Calculations on a neutral Zr-site vacancy in ZrHfN$_2$ [P4/mmm, tetragonal] (32 atoms per supercell) with GGA-PBE (remark: doubtful) yield a mean density of states in a window of roughly ±0.4 eV centred on E$_F$ of 0.312 states/eV per atom.
Calculations on SnSiC$_2$ [P3m1, trigonal] with GGA-PBE yield a theoretical largest E$_g$ near the Fermi energy of 0.814 eV and a theoretical energy separation between the highest filled and lowest empty states of 0.814 eV.
With PET-OMAD-S (machine-learned potential), we obtain for Pb$_2$Sn$_2$P$_2$BrCl [P2/m, monoclinic] a bulk modulus B of 43 GPa.
Calculations on the (010) surface of GeSe2 [Fdd2] (15.5 Å film) with PBE+D3 yield a theoretical band gap of 1.4 eV. As measured, bulk GeSe2 (amorphous) has an optical gap of 2.1 eV (298 K).
With GGA-PBE, we obtain for the (0001) face of phenacite-type germanium(IV) nitride (thickness t = 4.7 Å) a theoretical band gap of 0.4 eV.
Calculations on the (001) face of anosovite-type tantalum(V) nitride (thickness t = 10.2 Å) with optB88-vdW (remark: doubtful: it includes the strain energy of another functional's geometry) yield a specific surface energy of 1.9 J m-2.
Calculations on a neutral interstitial H atom in AlAg [P3m1, trigonal] (Ag-rich limit, 32-atom supercell) with GGA-PBEsol yield a formation energy E$_f$ of 0.6 eV.
With GGA-PBEsol, we obtain for the (001) face of Zintl phase sodium thallide (thickness t = 3.7 Å) a specific surface energy of 0.4 J m-2.
With SCAN, we obtain for substitutional I on the Se site in AgSbSeTe [P3m1, trigonal] ((0001)-oriented, in-plane biaxial strain of -2%, 1 of 9 sites doped) (remark: doubtful: it includes the strain energy of another functional's geometry) a substitution energy E$_{sub}$ of 0.3 eV.
With PET-OMAD-S (machine-learned potential), we obtain for Zn$_4$ScNaN$_4$ [P2/m, monoclinic] a bulk modulus B of 126 GPa.
With GGA-PBEsol, we obtain for ferroelectric LN a V/N of 10 Å^3/atom. In the lab, it shows a volume of 10.62 Å³/atom (293 K, diffraction).
Calculations on the (010) face of M'-yttrium tantalate [P2/c, monoclinic] (thickness t = 16.6 Å) with GGA-PBE yield an ionisation energy of 7.5 eV.
Calculations on a neutral Be-site vacancy in ZnBeSe$_2$ [P3m1, trigonal] (36-atom host supercell, chemical potentials taken from the elemental phases) with r²SCAN (remark: doubtful: it includes the strain energy of another functional's geometry) yield a formation energy E$_f$ of 3.5 eV.
Calculations on AgF [I4/mmm] with LDA yield a mean density of states in a window of roughly ±0.4 eV centred on E$_F$ of 0.198 states/eV per atom.
With PBE+D3(BJ), we obtain for nickel thiophosphate [C2/m, monoclinic] (remark: not the ground state) a lattice parameter a of 5.763 angstrom, a unit cell dimension b of 9.972 angstrom, a c of 6.454 angstrom, a crystallographic density D$_x$ of 3.489 g cm⁻³, an average distance from each atom to its closest neighbor of 2.120 angstrom and a conventional unit cell angle β of 107.4 degrees. When it is measured, a = 5.816, b = 10.074, c = 6.621 Å (monoclinic layered, single crystal, 293 K, single-crystal XRD, on the paper's own axes).
Calculations on a two-dimensional crystal of hafnium ditelluride [P$\bar{3}$m1, trigonal] (3 monolayers) with PBE+D3(BJ) yield an average distance from each atom to its closest neighbor of 2.875 angstrom, a vertical height h between the lowest and highest atoms of 16.83 angstrom and an average interlayer distance d of 6.613 angstrom.
With GGA-PBEsol, we obtain for substitutional Ga on the Si site (site 1 of 2) in ScSi$_2$NbO$_8$ [I$\bar{4}$m2, tetragonal] (1 in every 6 substituted) (remark: doubtful) a total spin magnetic moment of the cell of 0.358 Bohr magnetons and a highest spin magnetic moment among all atomic sites of 0.021 Bohr magnetons.
Calculations on Bi$_2$SeTe$_2$ [R3m, rhombohedral] with PBE+D3(BJ) yield a lattice parameter a of 4.302 angstrom, a c of 29.46 angstrom, a crystallographic density D$_x$ of 7.935 g cm⁻³, an average distance from each atom to its closest neighbor of 3.019 angstrom and an average interlayer distance d of 9.819 angstrom. As measured, Bi2SeTe2 (kawazulite, R-3m) has a density of 7.5 g/cm³.
With GGA-PBEsol, we obtain for a (110) film of NiAl (about 8 Å thick, with Ga for the outermost Al) an average distance from each atom to its closest neighbor of 2.435 angstrom, a vertical height h between the lowest and highest atoms of 6.291 angstrom and a nearest-neighbour separation between a substitutional atom and the host film of 2.486 angstrom.
Calculations on a two-dimensional crystal of ZrHf$_3$Se$_5$S$_3$ with rev-vdW-DF2 yield a heat of formation of -1.5 eV atom⁻¹.
Calculations on KCsSiF$_6$ [F$\bar{4}$3m, cubic] with HSE yield a theoretical band gap of 9.4 eV.
With LDA, we obtain for the (010) surface of Li3AlGa2S3Se3 [Cm] (16.5 Å film) an ionisation energy of 5.6 eV.
With r²SCAN, we obtain for the (110) face of TiHfGe$_2$Si$_2$ [F222, orthorhombic] (thickness t = 6.5 Å) a mean density of states in a window of roughly ±0.2 eV centred on E$_F$ of 0.409 states/eV per atom.
With PW91, we obtain for substitutional Nb on the Ta site in chromium tantalate [Cmmm, orthorhombic] (1 in every 4 substituted) (remark: doubtful: it includes the strain energy of another functional's geometry) a substitution energy E$_{sub}$ of 0.7 eV.
Calculations on the (11$\bar{2}$0) face of AlGaNAs [P3m1, trigonal] (thickness t = 3.6 Å) with GGA-PBE yield a specific surface energy of 0.1 J m-2.
With GGA-PBE, we obtain for a two-dimensional crystal of SbVTeSe$_3$ (remark: doubtful) a vacuum work function of 5.0 eV.
With GGA-PBE, we obtain for a two-dimensional crystal of Pt$_4$Se$_3$STe$_4$ (remark: doubtful: it includes the strain energy of another functional's geometry) an enthalpy of mixing from the two-dimensional end members PtSeTe and PtSTe of the same structure type of -1.427 meV atom⁻¹.
Calculations on a sheet of H2Al2SO3 with PET-OMat-S (machine-learned potential) (remark: doubtful: the cell and its end members may not have kept one structure) yield an enthalpy of mixing from the two-dimensional end members HAlO$_2$ and HAlS$_2$ of the same structure type of 22.49 meV atom⁻¹.
With vdW-DF-cx, we obtain for a neutral Se-site vacancy in PtSnS$_2$Se$_2$ [P2/m, monoclinic] (24-atom host supercell, chemical potentials taken from the elemental phases) (remark: doubtful: it includes the strain energy of another functional's geometry) a formation energy E$_f$ of 2.0 eV.
With GGA-PBE, we obtain for RuIr [R-3m] a heat of formation of 0.0 eV atom⁻¹.
Calculations on the (11-20) surface of Cs2PtC2 [P-3m1] (5.8 Å film) with PBE0@PBE yield a theoretical band gap of 1.8 eV.
With GFN1-xTB (tight binding), we obtain for Si$_4$Sn$_3$Ge [Fmm2, orthorhombic] a V/N of 26 Å^3/atom.